Simulation summary

[DFT-PBEsol] calcium niobium oxide (Ca2Nb2O7) (space group C2/m): volume = 16 Å³ per atom [observed: Ca2Nb2O7 (Pna21): volume 12.72 Å³/atom (diffraction)]
[PET-OMat-S (machine-learned potential)] SrPdAu4 intermetallic (space group Amm2): volume = 21 Å³ per atom
[DFT-r2SCAN] AgGa4AlSe8 (space group P-42m): volume = 25 Å³ per atom
[DFT-PBEsol] lead titanium oxide (PbTiO3) (space group P21/m), +1.5% biaxial strain in the (100) plane: volume = 15 Å³ per atom [observed: unstrained PbTiO3 (P4mm): volume 12.63 Å³/atom (diffraction)]
[PET-OMAD-S (machine-learned potential)] RbMgSbCl6 (space group P312): volume = 31 Å³ per atom
[PET-OMat-S (machine-learned potential)] YCu2Ag2Zn2 intermetallic (space group Imm2): volume = 17 Å³ per atom
[BEEF-vdW] SnGeSe4 (space group C2/m): volume = 28 Å³ per atom
[rVV10] InGa7Se6S2 (space group P3m1), at 0.5 GPa: volume = 25 Å³ per atom
[MS-B86bl] ScAgGa intermetallic (space group Imm2): volume = 19 Å³ per atom
[DFT-r2SCAN] calcium silver phosphide (CaAgP) (space group P63/mmc): volume = 21 Å³ per atom [observed: CaAgP (P-62m): volume 19.93 Å³/atom (diffraction)]
[PET-OMAD-S+D3(BJ) (machine-learned potential)] Al2O3 (space group R-3): volume = 9 Å³ per atom [observed: Al2O3 (R-3c): volume 8.47 Å³/atom (diffraction)]
[DFT-r2SCAN] MgBe5S2Te4 (space group P3m1), -1.5% uniaxial strain along [0001]: volume = 21 Å³ per atom
[MACE-MPA-0 (machine-learned potential)] pyrite-type PbO2: volume = 14 Å³ per atom [observed: PbO2 (P42/mnm): volume 13.88 Å³/atom (diffraction)]
[LC-ωPBE] lithium calcium iodide (Li2CaI4) (space group C2/m): volume = 36 Å³ per atom
[r2SCAN+SOC] yttrium molybdenum carbide (YMoC2) (space group P63/mmc): volume = 13 Å³ per atom
[GFN1-xTB (tight binding)] TaSi3C4 (space group P3m1): volume = 12 Å³ per atom
[MS1] BaAgGa3 intermetallic (space group I4mm): volume = 23 Å³ per atom
[r2SCAN+SOC] copper gallium iodide (CuGaI4) (space group I-4): volume = 38 Å³ per atom [observed: volume 35.91 Å³/atom (diffraction)]
[DFT-r2SCAN] Ga5As4Sb (space group I-4m2): volume = 24 Å³ per atom
[GFN1-xTB (tight binding)] SiSn (space group P-6m2), at 2 GPa: volume = 27 Å³ per atom
[DFT (LDA)] rubidium yttrium cesium sulfide (RbY2CsS4) (space group P-6m2): volume = 26 Å³ per atom
[DFT (LDA)] Sn2PtS3Se3 (space group Cm) (remark: doubtful: it relaxed to a cell whose proportions differ from the given one's by over 8%): volume = 21 Å³ per atom
[DFT-HSE06] Zr2CO (space group P4/mmm): volume = 12 Å³ per atom
[AM05] InAl2NP2 (space group Imm2), at 2 GPa: volume = 18 Å³ per atom